| Compound | Space group | System | Theory | Remark | Result | experiment |
|---|---|---|---|---|---|---|
| HfTiPt9In | #139 | at 8 GPa | GGA-PBEsol | - | density of states within about 0.4 eV of the Fermi level 0.384 states/eV per atom | - |
| K2BaSnI6 | #146 | at 1 GPa | vdW-DF-C09 | - | calculated smallest direct gap 2.927 eV | - |
| InAl4P2As3 | I-4m2 | - | HSE | without LO-TO splitting | highest zone-center phonon frequency 448 cm-1 | - |
| ordered PbZnS0.5Se1.5 | #160 | - | HSE | - | calculated smallest direct gap 1.730 eV | - |
| GeSb6S10 | #166 | under biaxial strain of -3% in the (0001) plane | r²SCAN+rVV10 | - | energy relative to the unstrained cell 16.91 meV/atom; mean in-plane stress, positive in tension -3.870 GPa | - |
| wurtzite CdSe | - | - | Stillinger-Weber (force field) | - | volume 27.7 Å³/atom | volume = 28.05 Å³/atom (diffraction) |
| BaLi2Al | #63 | - | GGA-PBEsol | - | density of states within about 0.2 eV of the Fermi level 0.789 states/eV per atom | - |
| Ba2GaSe4 | P21/c | - | HSE | - | calculated smallest direct gap 1.941 eV | band gap = 1.63 eV (UV/vis/NIR diffuse reflectance) |
| Ti2Cr2AlC3 | P63/mmc | - | GGA-PBEsol | - | net magnetic moment 0.23 μB/atom | - |
| CdTe | #136 | sheared by +1.12% between the [001] and [110] axes | HSE | - | mean distance to the nearest neighbour 2.817 Å; shortest distance from Cd to its first shell of neighbours 2.815 Å; longest distance from Cd to its first shell of neighbours 2.877 Å | - |
| Al2TeSe | P-6m2 | - | MACE-MPA-0+D3(BJ) (machine-learned potential) | - | formation energy -0.45 eV/atom | - |
| Zr2WTi2C5 | #160 | uniaxially strained by +2% along [0001] | OFR2 | - | density of states within about 0.2 eV of the Fermi level 0.226 states/eV per atom | - |
| Cu6GeWSe8 | #216 | - | r²SCAN | - | formation energy -0.36 eV/atom | - |
| ordered Ba0.5Sr0.5Zr0.5Ti0.5O3 | #216 | +4.5% uniaxial deformation along [001], cell otherwise fixed | PET-OMAD-S (machine-learned potential) | - | energy relative to the unstrained cell 22.23 meV/atom; uniaxial stress, positive in tension 11.11 GPa | - |
| ordered Sb1.5P1.5AsAl | #160 | - | GGA-PBEsol | - | volume 26.4 Å³/atom | - |
| Cu3AgCd2Si2O4Te4 | C2 | - | r²SCAN | - | mean electron effective mass 0.26 m_e | - |